Calculations on V12Au3Al [Pmmm] with DFT-r2SCAN yield a slope of ln(magnetic moment) vs. ln(volume) of 4.36 and a K of 148 GPa.
Calculations on PuScF6 [Fm-3m] with r2SCAN+U yield a number of 3d electrons per scandium atom in filled states of 1.0, a Sc 3d-band center vs. VBM (occupied states) of -5.98 eV, a number of 6d electrons per plutonium atom in filled states of 0.8, a Pu 6d-band center vs. VBM (occupied states) of -5.77 eV, a number of 5f electrons per plutonium atom in filled states of 5.2 and a Pu 5f-band center vs. VBM (occupied states) of -0.41 eV.
Calculations on ZrGe [Cmcm] with DFT-r2SCAN yield a C11 of 204 GPa, a C12 of 66.4 GPa, a C13 of 114 GPa, a C22 of 279 GPa, a C23 of 66.4 GPa and a C33 of 206 GPa.
Calculations on ZnRu2Zr [P4/mmm] with DFT-r2SCAN yield a mean atomic volume of 15.2 Å³ per atom.
Calculations on Ga3Ru2Y3 [Cmcm] with DFT-r2SCAN yield an Y 4d contribution to N(EF) in states per eV per Y atom of 0.56, a Ru 4d contribution to N(EF) in states per eV per Ru atom of 0.58, a Ga 4s contribution to N(EF) in states per eV per Ga atom of 0.023 and a Ga 4p contribution to N(EF) in states per eV per Ga atom of 0.38.
Calculations on CeNaKSe3 [P21/m] with r2SCAN+rVV10 yield a mh* along b of 1.2 m0 and an effective mass of holes in a direction inclined at 2° to [101] of 15 m0.
With DFT-r2SCAN, we obtain for In6HfLa [P4/mmm] an absorptive part of the interband relative permittivity at 3 eV of 12 and an absorptive part of the interband relative permittivity at 5 eV of 8.7.
With r2SCAN+rVV10, we obtain for AuBr [P42/ncm] an energy above hull (E_hull) of 8 meV atom⁻¹, a cohesive energy Ec of 2.75 eV atom⁻¹, a density ρ of 8.45 g/cc and an E_form (SOC) of -0.080 eV atom⁻¹. Experiment gives AuBr (P42/ncm) a formation enthalpy of -14 kJ/mol, or -0.07255 eV/atom (powder, 298.15 K, evaluated thermochemical table). Experiment gives AuBr (phase not stated) a cohesive energy of 494 kJ/mol, or 2.56 eV per atom (heats of formation) and a density of 7.9 g/cm³.